DFT results

* ordered CdS₀.₂Te₀.₈ (space group R3m, No. 160): PET-OMAD-S (machine-learned potential) formation enthalpy -0.40 eV/atom
* Cu3Au-type Pt₃Zn, (1 1 1) slab, 6.7 Å slab: PET-OMat-S (machine-learned potential) E_surf 1.40 J/m^2
* ordered Ba₀.₅Sr₀.₅TiO₃ (space group Fm3̄m, No. 225): PET-MAD-S 1.6 (machine-learned potential) modulus of rigidity (Hill average) 114.4 GPa, Hill Young's modulus EH 280.6 GPa, Hill-averaged Poisson ratio 0.226, aggregate compressional wave velocity VP 7.597 km s⁻¹, transverse sound velocity vt of the polycrystalline aggregate 4.519 km s⁻¹, Debye temperature (elastic) 644.4 K
* sillimanite (Al₂SiO₅), neutral vacant oxygen site (VO) (next to 3 Al), 32-atom cell, μi = μi(pure element): DFT-LDA (remark: doubtful: it includes the strain energy of another functional's geometry) E_form 7.45 eV
* Ag1 Ba2 Sb1 (space group Fm3̄m, No. 225): DFT (PBEsol) cell length a 8.208 Å
* Mn1 O4 Ru1 (space group Cmmm, No. 65): DFT (PBE) (remark: doubtful) average volume per atom 10.1 Å³ per atom
* C1 N3 Zr4 (space group Pm3̄m, No. 221): DFT (r2SCAN) (remark: doubtful) electronic density of states near the Fermi level (within about 0.4 eV) 0.278 states/eV per atom
* ordered AlP₀.₇₅Sb₀.₂₅ (space group R3m, No. 160), zinc incorporated on the aluminum sublattice (ZnAl) (site 4 of 4), site fraction 1/16: DFT (PBEsol) cell length a 3.947 Å, c lattice constant 39.56 Å, mean distance between the dopant and its 4 nearest neighbours 2.372 Å, volumetric strain based on volume per atom -0.665 %
* Ge2 Pd2 Sr1 (space group I4/mmm, No. 139), neutral vacant palladium site (VPd), 25-atom cell, μi = μi(pure element): PET-OMAD-S (machine-learned potential) E_form 1.47 eV
* strontium chloride (space group P6̄2m, No. 189): MACE-MPA-0 (machine-learned potential) average volume per atom 26.3 Å³ per atom; vs experiment: SrCl2 (Fm-3m): volume 28.23 Å³/atom (diffraction)
* magnesium silicon nitride (space group R3m, No. 160): optB88-vdW calculated band-gap energy 1.53 eV; vs experiment: MgSiN2 (wurtzite-type superstructure, orthorhombic, Pna21): band gap 5.6 eV (powder, X-ray absorption and emission spectroscopy)
* Hf1 Se2 Sn1 Te2 (space group P2/m, No. 10), sheet, 1 ML: DFT (r2SCAN) work function φ 5.72 eV
* half-Heusler ScPtSb (space group F-43m): DFT (r2SCAN) cell length a 6.356 Å; vs experiment: a = 6.312 Å (powder)
* Mo1 Nb1 S4 (space group Cm, No. 8), tantalum incorporated on the niobium sublattice (TaNb), 25% Ta substitution: r2SCAN+rVV10 (remark: doubtful) electronic density of states near the Fermi level (within about 0.4 eV) 0.400 states/eV per atom
* Zn2GeO4 (space group I-42d), (110) surface, 7.6 Å film: DFT (PBE) (remark: doubtful: it includes the strain energy of another functional's geometry) E_surf 0.82 J/m^2
* GaBNP (space group R3m), (11-20) surface, 4.8 Å film: DFT (PBE) calculated min. direct gap 0.470 eV
* In2PSb (space group P3m1), (11-20) surface, 6.6 Å film: r2SCAN+rVV10 E_vac − E_VBM 5.23 eV
* titanium monosilicide (space group Cmmm, No. 65), (0 1 0) slab, 8.4 Å slab: WC electronic density of states near the Fermi level (within about 0.2 eV) 0.899 states/eV per atom
* ordered Ge₀.₁₂₅Si₀.₈₇₅ (space group R3, No. 146), neutral germanium-on-silicon antisite (GeSi) (site 2 of 3), supercell size: 32 atoms, chemical potential limit: Ge-rich: DFT-LDA (remark: doubtful: it includes the strain energy of another functional's geometry) E_form 0.20 eV
* Hg2 Mg1 S2 Se1 (space group P3m1, No. 156), (112̄0) slab, 6.3 Å slab: DFT (PBEsol) E_vac − E_VBM 5.63 eV
* c-BN, Zn-for-B substitution, on 1 of 27 sublattice sites: r2SCAN+rVV10 substitutional energy 7.30 eV
* Ir1 O3 Sr1 (space group Cmcm, No. 63), neutral vacant strontium site (VSr), 30-atom cell, μi = μi(pure element): r2SCAN+rVV10 (remark: doubtful: it includes the strain energy of another functional's geometry) E_form 6.66 eV
* Fe5NiC2 (space group C2): PET-OMat-S (machine-learned potential) modulus of rigidity (Hill average) 74.15 GPa, Hill Young's modulus EH 198.1 GPa, highest Γ-point phonon frequency of the simulation cell 630.6 cm^-1, energy of mixing ΔE_mix (reference states: Ni₃C and Fe₃C, both in space group R3̄c) 9.877 meV/atom
* Ge1 Sb2 Se1 Te3 (space group R3m, No. 160): rev-vdW-DF2 (remark: doubtful: the gap is so narrow that the bands may be inverted) mh* (harmonic average over directions) 0.096 m_e